Calculated properties

When KPb2PCl2 (P-6m2) (at 2 GPa) is calculated with GGA-PBE, the cell volume per atom is 28.5 Å^3/atom. We ran PBE+D3(BJ) on alpha-disodium disulfide (remark: doubtful: it includes the strain energy of another functional's geometry) and found that its energy relative to the P63/mmc phase is 6.65 meV per atom. We ran r²SCAN+rVV10 on NaO<sub>2</sub>V (C2/m) (+2.4% equibiaxial strain in (100), other strain components zero) and found that its density of states within about 0.4 eV of the Fermi energy is 0.448 states/eV per atom, its largest atomic spin magnetic moment is 1.761 μB, its ΔE vs. the undeformed cell is 11.76 meV per atom and its mean in-plane normal stress in the tension-positive convention is 7.289 GPa. In experiments on unstrained NaO2V (C2/m), the ordered moment is 0.98 μB (powder, for V). We ran r²SCAN on B2 AgMg and found that its C<sub>44</sub> is 55.52 GPa, its Poisson's ratio (Voigt–Reuss–Hill average) is 0.310, its isotropic aggregate V<sub>P</sub> is 4.317 km s⁻¹, its speed of sound (shear waves, polycrystal) is 2.265 km s⁻¹ and its θ<sub>D</sub> from elastic constants is 288.2 K. As measured, it has a C44 of 48 GPa (B2, single crystal, 298 K). When NbO<sub>8</sub>TiV<sub>2</sub> (Cmm2) (-3% uniaxial deformation along [001]) is calculated with PET-OMat-S (machine-learned potential), the ΔE vs. the undeformed cell is 8.068 meV per atom and the uniaxial stress σ (positive in tension) is -8.077 GPa. We ran HSE06@PBE on GeSn3O4 (P4mm) (on the lattice of CdSn3O4) and found that its calculated bandgap energy is 1.66 eV. When GeO<sub>8</sub>SnTi<sub>2</sub> (P3) (under 1.5 GPa pressure) is calculated with MACE-MPA-0 (machine-learned potential), the cell volume per atom is 21.4 Å^3/atom. When AgSeTl (Pnma) is calculated with DFT-LDA (remark: doubtful: the gap is so narrow that the bands may be inverted), the harmonic mean of the directional hole effective masses is 0.570 m₀. We ran GGA-PBE on BaCaBi2Sb2 (Cm) and found that its ΔE<sub>f</sub> is -0.51 eV per atom. When HfZrSi2O8 (I-4m2) (+3% uniaxial strain along [001], other dimensions held) is calculated with HSE06@PBE, the calculated bandgap energy is 6.65 eV. We ran AM05 on barium metatitanate (BaTiO<sub>3</sub>) (Amm2) (+1% uniaxial deformation along [010]) and found that its ΔE vs. the undeformed cell is 0.777 meV per atom and its uniaxial stress σ (positive in tension) is 1.881 GPa. When gamma-diindium trisulfide (P-3m1) is calculated with GW (G0W0 from LDA), the calculated minimum direct band gap is 1.810 eV. Experimentally, In2S3 (β, I41/amd) has a smallest direct gap of 2.0 eV (300 K, optical). When alumotantite (aluminum orthotantalate) (under biaxial strain of +1.6% in the (010) plane) is calculated with GGA-PBE, the calculated bandgap energy is 3.24 eV. We ran Tersoff (force field) on GeSi (Pmma) and found that its Hill-averaged shear modulus G<sub>H</sub> is 55.81 GPa and its isotropic Young's modulus in the Voigt–Reuss–Hill (VRH) scheme is 137.7 GPa. When BaO<sub>6</sub>SrTiZr (Pmm2) (-2.4% uniaxial deformation along [001], cell otherwise fixed) is calculated with GGA-PBEsol, the average nearest-neighbor distance is 2.136 Å, the minimum first-shell distance around O is 1.937 Å and the longest O–X distance (X = first-shell neighbor) is 2.056 Å. When novgorodovaite (CaCH<sub>2</sub>O<sub>3</sub>Cl) is calculated with LAK, the calculated minimum direct band gap is 4.279 eV. When Cs<sub>2</sub>I<sub>6</sub>MnNi (P-3m1) is calculated with PET-OMat-S (machine-learned potential), the C<sub>11</sub> is 15.82 GPa, the C<sub>12</sub> is 7.46 GPa, the C<sub>13</sub> is 3.67 GPa, the C<sub>33</sub> is 28.96 GPa and the C<sub>44</sub> is -0.99 GPa. We ran r²SCAN on PtAg4 (Immm) (remark: doubtful: it includes the strain energy of another functional's geometry) and found that its ΔE<sub>f</sub> is -0.01 eV per atom. When Br<sub>2</sub>Ge<sub>3</sub>I<sub>4</sub> (P-3m1) (under biaxial strain of -2% in the (0001) plane) is calculated with rev-vdW-DF2, the cell parameter a is 4.087 Å, the c-axis lattice parameter is 20.47 Å, the volumetric mass density is 4.965 g/cm^3, the average nearest-neighbor distance is 2.942 Å, the minimum first-shell distance around Ge is 2.847 Å and the longest Ge–X distance (X = first-shell neighbor) is 2.990 Å. We ran GGA-PBEsol on AlN<sub>3</sub>ScY (Imm2) and found that its volumetric mass density is 4.905 g/cm^3, its average nearest-neighbor distance is 2.153 Å, its cell parameter a is 3.142 Å, its cell length b is 4.630 Å, its c-axis lattice parameter is 9.442 Å and its average Al-site bond length (6 nearest neighbors) is 2.189 Å. We ran GGA-PBE on TiNbGe4 (F222) (-4.5% biaxial strain in the (001) plane, other dimensions held) and found that its average nearest-neighbor distance is 2.614 Å, its minimum first-shell distance around Nb is 2.634 Å and its longest Nb–X distance (X = first-shell neighbor) is 2.784 Å. When a sheet of NbO2 (-0.8% uniaxial strain along a shortest lattice vector) is calculated with r²SCAN, the calculated bandgap energy is 0.00 eV. We ran r²SCAN on RuCo (P3m1) (-2% biaxial strain in the (0001) plane) and found that its magnetic moment per atom is 0.82 μB per atom. We ran r²SCAN+D3(BJ) on Al<sub>2</sub>GeO<sub>6</sub>Zn (P-6m2) and found that its cell parameter a is 3.121 Å, its c-axis lattice parameter is 12.15 Å, its volumetric mass density is 4.665 g/cm^3, its average nearest-neighbor distance is 1.843 Å, its minimum first-shell distance around O is 1.802 Å and its longest O–X distance (X = first-shell neighbor) is 1.898 Å.